HSE06 predicts that CdNa2Se2 (#45) has a volume of 27 Å3/atom. r²SCAN+U predicts that FeO8P2Si (#12) has a volume of 10 Å3/atom. r²SCAN predicts that BaCu3V2O8(OH)2 (C2/m) has a volume of 12 Å3/atom. In experiments on BaCu3V2O8(OH)2 (C2/m), the volume is 11.64 Å³/atom (diffraction). PBE predicts that F13Ga3Zn2 (#166) has a volume of 24 Å3/atom. r²SCAN gives CsH2AsO4 (P21) a volume of 16 Å3/atom. Measurements on CsH2AsO4 (Fdd2) find a volume of 15.72 Å³/atom (diffraction). r²SCAN gives La2CuSnO6 (P21/c) a volume of 13 Å3/atom. r²SCAN+D4 gives As4S4·2H2O (#5) a volume of 20 Å3/atom. r²SCAN+rVV10 predicts that NaSTl (#166) has a volume of 26 Å3/atom. PBE predicts that cubic CW has a volume of 10 Å3/atom. In experiments on CW (P-6m2), the volume is 10.32 Å³/atom (diffraction). r²SCAN+U predicts that Li15Mn7O24Sb (#5) has a volume of 9 Å3/atom. r²SCAN gives CaLaLiP2 (#36) a volume of 23 Å3/atom. r²SCAN gives BaIn2As2 (R-3m) a volume of 30 Å3/atom. r²SCAN+rVV10 predicts that Ac2IK3Te4 (#166) has a volume of 50 Å3/atom. r²SCAN+D4 gives As2Te2W (#156) a volume of 26 Å3/atom. HSE06+D3 gives AsClO2Zn (#4) a volume of 17 Å3/atom. r²SCAN gives Ba2Gd5H12 (#139) a volume of 16 Å3/atom.